Task: estimate the DFT (PBEsol) result for VOSe [Cmmm] (uniaxial [100] strain of -3.6%).
Answer: near-Fermi-level density of states (DOS, window half-width ≈ 0.2 eV) 0.652 states/eV per atom, spin polarization P close to the Fermi level 69.59 %, maximum local spin moment 1.105 μ_B, strain energy per atom 19.48 meV per atom and uniaxial stress (tension positive) -11.39 GPa

Task: estimate the DFT (PBE) result for CsAu₂I₃ [Cmcm].
Answer: enthalpy of formation -0.6 eV per atom

Task: estimate the PBE+D4 result for BiGaO3 [C2/m] (+0.8% uniaxial strain along [001]).
Answer: V/N 14 Å³/atom

Q: What does RPBE give for CuGeSSe [Pmn2₁]?
A: The near-Fermi-level density of states (DOS, window half-width ≈ 0.2 eV) is 0.443 states/eV per atom.

Task: estimate the DFT (PBEsol) result for Bi₂FeAlO₆ [C2/m] (at 8 GPa).
Answer: unit cell dimension a 5.356 Å, unit cell dimension b 5.248 Å, cell length c 7.490 Å, ρ 9.416 g/cc, mean nearest-neighbour distance 1.953 Å and shortest Al–neighbor distance in the first coordination shell 1.855 Å

Q: What does DFT (PBEsol) give for lanarkite-type Pb₂MoO₅?
A: The theoretical energy band gap is 2.7 eV.
In experiments on it, the band gap is 4.25 eV (single crystal, optical absorption edge).

Q: What does DFT (PBEsol) give for ordered In₀.₅Ga₀.₅N [P3m1] (remark: without LO-TO splitting)?
A: The ω_max(Γ) is 645 cm^-1.

Q: What does PET-OMAD-S (machine-learned potential) give for HfTi4N5 [R-3m] (-1% biaxial strain in the (0001) plane)?
A: The strain energy per atom is 2.617 meV per atom and the average in-plane stress (σxx + σyy)/2 (tensile > 0) is -4.423 GPa.

Task: estimate the HSE06@PBE result for Ge₂NBr [Pmn2₁].
Answer: theoretical energy band gap 1.3 eV

Task: estimate the MS2 result for a nanosheet of SnSSe.
Answer: reciprocal of the direction-averaged inverse hole effective mass 0.402 m_e

Task: estimate the PBEsol+U result for HfZrO4 [Cm] (on the lattice of HfTiO4).
Answer: theoretical smallest direct gap 4.681 eV

Q: What does DFT (PBE) give for HfZr₂N₃ [P2/m]?
A: The near-Fermi-level density of states (DOS, window half-width ≈ 0.4 eV) is 0.322 states/eV per atom.